## rutile SnO2 [No. 136], (100) surface, film thickness 7.2 Å
PBEsol results
ionization potential: 8.00 eV
experimental value: SnO2 (P42/mnm): ionisation energy = 7.9 eV (valence band maximum relative to vacuum)

## O2 Si1, slab model of the (001) surface, ~9 Å thick, outermost O replaced by S
PBEsol results
ionization potential: 7.06 eV

## rhombohedral C1 Ge4 Si3 [No. 160], (11-20) surface, film thickness 3.7 Å
r2SCAN results
ionization potential: 5.10 eV

## rutile TiO2 [No. 136], (001) surface, film thickness 7.4 Å
HSEsol results
ionization potential: 6.72 eV
experimental value: ionisation energy = 7.36 eV (single crystal, (001) face, photoelectron spectroscopy)

## monoclinic Al1 Ga1 N4 Y2 [No. 8], (010) surface, film thickness 5.2 Å
r2SCAN results
ionization potential: 3.80 eV

## orthorhombic Ge1 O4 Sn1 [No. 65], (100) surface, film thickness 12.9 Å
revTPSS results
ionization potential: 8.03 eV

## demicheleite-(I) (BiSI) [Pnma], (010) surface, 6.2 Å film
PW91 results
ionization potential: 5.61 eV
experimental value: BiSI (Pnma): ionisation energy = 6.1 eV (approximate; BiOI contamination observed on sample surface)

## tetragonal Bi2 O3 [No. 114], (001) surface, film thickness 5.5 Å
PBEsol results
ionization potential: 6.45 eV

## Hf2 S5 Se1 Zr1, 2D slab
PBEsol results
ionization potential: 6.15 eV

## monoclinic As6 Ga5 In1 [No. 8], (010) surface, film thickness 18.2 Å
PBEsol results
ionization potential: 4.91 eV

## rhombohedral Al2 As4 In3 N1 [No. 160], (010) surface, film thickness 4.0 Å
PBEsol results
ionization potential: 5.40 eV

## orthorhombic Cu1 Ga1 S2 [No. 31], (100) surface, film thickness 5.7 Å
PBE+D3 results
ionization potential: 5.34 eV

## tetragonal S1 Se2 Te1 Zn4 [No. 121], (100) surface, film thickness 14.2 Å
WC results
ionization potential: 4.66 eV

## Ge-I, (001) surface, H-capped slab of thickness 7.2 Å
HSEsol results
ionization potential: 5.38 eV

## orthorhombic Ge1 Si3 Sn2 [No. 44], (100) surface, H-capped slab of thickness 8.2 Å
PBEsol results
ionization potential: 4.48 eV

## trigonal La1 O3 Y1 [No. 156], (11-20) surface, film thickness 7.6 Å
PBE results
ionization potential: 4.19 eV

## tetragonal Ba1 Cd1 F1 P1 [No. 129], (100) surface, film thickness 13.1 Å
r2SCAN results
ionization potential: 3.70 eV

## HfZrSe4, sheet
HSE06 results
ionization potential: 5.99 eV

## 4H-SnS2, 2D slab, 1L
r²SCAN+D3(BJ) results
ionization potential: 7.08 eV
experimental value: SnS2 (P-3m1): ionisation energy = 6.44 eV (single crystal, 300 K, slight surface contamination, possible band bending, XPS)

## rhombohedral I1 P1 Zn2 [No. 160], 2D slab, 3 monolayers
LDA results
remark: doubtful
ionization potential: 4.63 eV

## As1 In1, slab model of the (110) surface, ~9 Å thick, outermost As replaced by Sb
PBE+D3(BJ) results
ionization potential: 4.42 eV

## rhombohedral Bi2 Mg1 Sn1 [No. 160], (11-20) surface, film thickness 4.8 Å
revPBE results
ionization potential: 4.44 eV

## Ga4AlAs5 [I-4], (100) surface, 18.0 Å film
PBE results
ionization potential: 4.95 eV

## Ga1 In1 S1 Se1, Mg-for-In substitution (Mg_In) in a sheet, 1 out of 9
PBE results
remark: doubtful
ionization potential: 6.08 eV